Computed values

At the r²SCAN level, Sc4BiSb2 (I-42d) shows a mean Bader basin volume (Sc) of 13.4 Å³, a mean Bader basin volume (Bi) of 39.3 Å³ and a mean Bader basin volume (Sb) of 38.2 Å³.
According to r²SCAN, Ti6In2P (P-62m) has an electrons per atom (filled shells, Ti 3d) of 2.9, a band centre from the Fermi level (filled shells, Ti 3d) of -1.27 eV, an electrons per atom (filled shells, In 5s) of 1.2, a band centre from the Fermi level (filled shells, In 5s) of -5.98 eV, an electrons per atom (filled shells, In 5p) of 2.7 and a band centre from the Fermi level (filled shells, In 5p) of -2.22 eV.
According to r²SCAN, Pt3TeO8 (P63mc) has a nearest neighbours (Pt–O) of 2.01 Å and a nearest neighbours (Te–O) of 2.14 Å.
At the r2SCAN shifted to the HSE06 gap level, Cu2YGdO2Se2 (P4mm, tetragonal) shows a refractive index at 589 nm (across c) of 2.85 and a refractive index at 589 nm (along c) of 2.71.
At the r²SCAN level, PtPdMg2 (I4/mmm, tetragonal) shows an energy of formation of -0.83 eV/atom.
According to r²SCAN, Y4PSe3 (Cmmm, orthorhombic) has a mean Bader charge (Y) of 1.73 e, a mean Bader charge (P) of -2.20 e and a mean Bader charge (Se) of -1.58 e.
At the r²SCAN level, Ca2Cu4ZnSi3 (P-4m2) shows a nearest neighbours (Cu–Si) of 2.34 Å, a nearest neighbours (Cu–Zn) of 2.42 Å and a nearest neighbours (Ca–Si) of 3.09 Å.
At the r2SCAN+rVV10 level, C4H4BrCuO4PS (P21/c) shows a field gradient Vzz (S) of 15.6 ×10²¹ V/m², a field gradient's asymmetry (S) of 0.48, a quadrupole coupling size (S) of 26.2 MHz, a highest NQR line (S) of 13.6 MHz, a field gradient Vzz (Br) of 74.8 ×10²¹ V/m² and a field gradient's asymmetry (Br) of 0.09.
At the HSE06 level, EuBaH2Br2 (P4mm, tetragonal) shows a calculated band gap of 2.84 eV.
At the r²SCAN level, Na2ScInSe4 (P2/m) shows a distance to the next valence band of 0.01 eV.
According to r2SCAN+rVV10, ScNaGe2Cl8 (P-1, triclinic) has a mean electron mass of 1.50 m_e.
At the r2SCAN+U level, BaMo2O14P3 (Cc, monoclinic) shows an electron density of states mass of 7.1 m_e, an effective density of conduction states at 300 K of 4.7e+20 per cm³, a distance to the next conduction band of its spin of 0.00 eV, a distance to the conduction bottom of the other spin of 0.10 eV, a hole mass of 2.3 m_e and a hole density of states mass of 1.6 m_e.
At the r2SCAN+rVV10 level, AlRa2LiS4 (P2_1/m, monoclinic) shows a nearest neighbours (Al–S) of 2.24 Å, a nearest neighbours (Li–S) of 2.37 Å and a nearest neighbours (Ra–S) of 3.24 Å.
At the r²SCAN level, Sc4HfZn5 (P4/mmm) shows a permittivity at 633 nm (ε1) of 2.7 and a permittivity at 633 nm (ε2) of 20.
In experiments on InSr2SbO6 (P21/c), the band gap is 4.2 eV (powder, diffuse reflectance). According to GW (G0W0 from r2SCAN), double perovskite InSr2SbO6 has a calculated band gap of 4.13 eV.
At the r²SCAN level, Sc5BiSe4 (Immm, orthorhombic) shows an elastic constant (C11) of 136 GPa, an elastic constant (C12) of 26.4 GPa, an elastic constant (C13) of 80.0 GPa, an elastic constant (C22) of 188 GPa, an elastic constant (C23) of 26.2 GPa and an elastic constant (C33) of 139 GPa.